Compound  System  observed  Functional  Remark  Highest Γ-point phonon frequency [cm⁻¹]
β-silicon nitride  strained +2.25% in shear between [0001] and [1-100]  unstrained Si3N4 (P63/m): highest zone-centre phonon = 1047 cm⁻¹ (Raman)  r2SCAN  without LO-TO splitting  1069